First-principles data

At the DFT-PBEsol level, CdMg3Se3Te (R3m) (remark: without LO-TO splitting) shows a highest phonon wavenumber at q = 0 (without LO–TO splitting) of 291 1/cm.
At the DFT-HSE06 level, MgAg2SiSe4 (I-42m) (+1.5% uniaxial strain along [001]) (remark: without LO-TO splitting) shows a highest phonon wavenumber at q = 0 (without LO–TO splitting) of 423 1/cm.
According to DFT-r2SCAN, NiF3 (Pm-3m) (remark: doubtful; without LO-TO splitting) has a highest phonon wavenumber at q = 0 (without LO–TO splitting) of 576 1/cm.
According to DFT-r2SCAN, BaMgBiF (P4/nmm) (+2% biaxial strain in the (001) plane, other dimensions held) (remark: without LO-TO splitting) has a highest phonon wavenumber at q = 0 (without LO–TO splitting) of 260 1/cm.
According to PET-OMat-S (machine-learned potential), Cu2CdSnS2Se2 (Fmm2) (remark: without LO-TO splitting) has a highest phonon wavenumber at q = 0 (without LO–TO splitting) of 291 1/cm.
According to DFT-PBEsol, Si2N2O (Cmc2_1) (+3.38% shear strain between [001] and [100]) (remark: without LO-TO splitting) has a highest phonon wavenumber at q = 0 (without LO–TO splitting) of 1052 1/cm.
At the DFT-HSE06 level, L12 Pt3Ge (Pm-3m) (remark: without LO-TO splitting) shows a highest phonon wavenumber at q = 0 (without LO–TO splitting) of 185 1/cm.
At the PET-OMAD-S (machine-learned potential) level, γ-CuI (F-43m) (at 0.5 GPa) (remark: without LO-TO splitting) shows a highest phonon wavenumber at q = 0 (without LO–TO splitting) of 148 1/cm. As measured, CuI (zinc blende (gamma), F-43m) at ambient pressure has a highest zone-centre phonon of 133.3 cm⁻¹ (single crystal, 10 K, first-order Raman scattering).
At the rVV10 level, WSSe (P3m1) (remark: without LO-TO splitting) shows a highest phonon wavenumber at q = 0 (without LO–TO splitting) of 405 1/cm. Experimentally, WSSe (P3m1) has a highest zone-centre phonon of 422 cm⁻¹ (film, 1 layer, 10 K, Raman).
According to DFT-PBEsol, CdGeN2 (R-3m) (remark: without LO-TO splitting) has a highest phonon wavenumber at q = 0 (without LO–TO splitting) of 900 1/cm.
At the PET-OMat-S (machine-learned potential) level, cubic perovskite BaMoO3 (Pm-3m) (-0.5% uniaxial strain along [001]) (remark: without LO-TO splitting) shows a highest phonon wavenumber at q = 0 (without LO–TO splitting) of 482 1/cm.
At the MACE-MPA-0 (machine-learned potential) level, Er2PdAg (P4/mmm) (remark: without LO-TO splitting) shows a highest phonon wavenumber at q = 0 (without LO–TO splitting) of 108 1/cm.
At the DFT-PBEsol level, TiMo5Ir2 (P-4m2) (remark: without LO-TO splitting) shows a highest phonon wavenumber at q = 0 (without LO–TO splitting) of 348 1/cm.
According to DFT-PBEsol, Ru2Rh4In5Ga (I4mm) (+3% uniaxial strain along [110], other dimensions held) (remark: without LO-TO splitting) has a highest phonon wavenumber at q = 0 (without LO–TO splitting) of 219 1/cm.
At the PET-OMat-S (machine-learned potential) level, K2Be2PAs (P-6m2) (remark: without LO-TO splitting) shows a highest phonon wavenumber at q = 0 (without LO–TO splitting) of 572 1/cm.
At the DFT-r2SCAN level, Ag2In (Cm) (remark: without LO-TO splitting) shows a highest phonon wavenumber at q = 0 (without LO–TO splitting) of 161 1/cm.
According to rev-vdW-DF2, tetragonal SiS2 (I-42d) (remark: without LO-TO splitting) has a highest phonon wavenumber at q = 0 (without LO–TO splitting) of 531 1/cm. Experiment gives SiS2 (bulk chain structure of edge-sharing tetrahedra, Ibam) a highest zone-centre phonon of 630 cm⁻¹ (Raman).
According to EAM (force field), NiCu4 (I4/m) (remark: without LO-TO splitting) has a highest phonon wavenumber at q = 0 (without LO–TO splitting) of 257 1/cm.
At the rVV10 level, 1T-TaS2 (P-3m1) (+2.4% biaxial strain in the (0001) plane) (remark: without LO-TO splitting) shows a highest phonon wavenumber at q = 0 (without LO–TO splitting) of 350 1/cm. Measurements on unstrained TaS2 (2H, P63/mmc) find a highest zone-centre phonon of 400 cm⁻¹ (Raman spectroscopy).
According to DFT-HSE06, YNi3Cu2 (P6/mmm) (+1.5% biaxial strain in the (0001) plane) (remark: without LO-TO splitting) has a highest phonon wavenumber at q = 0 (without LO–TO splitting) of 301 1/cm.
At the DFT-r2SCAN level, In2AlP3 (Cm) (remark: without LO-TO splitting) shows a highest phonon wavenumber at q = 0 (without LO–TO splitting) of 403 1/cm.
At the SevenNet-l3i5 (machine-learned potential) level, CaMnF6 (R-3) (+1.5% biaxial strain in the (0001) plane) (remark: without LO-TO splitting) shows a highest phonon wavenumber at q = 0 (without LO–TO splitting) of 597 1/cm.
At the DFT-PBEsol level, Sr2CuO2Cl (R-3m) (remark: without LO-TO splitting) shows a highest phonon wavenumber at q = 0 (without LO–TO splitting) of 649 1/cm.
At the SevenNet-0 (machine-learned potential) level, TaCu3Al2 (P4/mmm) (remark: doubtful: it relaxed to a cell whose proportions differ from the given one's by over 8%; without LO-TO splitting) shows a highest phonon wavenumber at q = 0 (without LO–TO splitting) of 230 1/cm.